Simulation summary

* (100)-oriented Al5P4As surface (I-4), 4.4 Å film: HSE06@PBE ionization energy 5.53 eV
* (11-20)-oriented Si2GeSn surface (R3m), 4.1 Å film, hydrogen-capped: DFT-PBEsol ionization energy 4.98 eV
* Mo3SeS5, sheet: r2SCAN+rVV10 (remark: doubtful) ionization energy 6.19 eV
* LiCuHf2Se5 (Cmcm), two-dimensional (2D) nanosheet, 1 layer: DFT-PBEsol ionization energy 4.59 eV
* MgZnSe2 (P3m1), (11-20) surface, 8.3 Å film: PBE0@PBE ionization energy 7.07 eV
* cassiterite (tin(IV) oxide), (100) facet, 11.9 Å film: PW91 ionization energy 8.12 eV; vs experimental value: SnO2 (P42/mnm): ionisation energy 8.6 eV
* (10-10)-oriented wurtzite zinc monoxide surface (P6_3mc), 11.2 Å film: PBE+D4 ionization energy 5.84 eV; vs experimental value: ionisation energy 7.82 eV ((10-10) face)
* (11-20)-oriented zinc silicon nitride surface (P3m1), 4.6 Å film: HSE06@PBE ionization energy 6.56 eV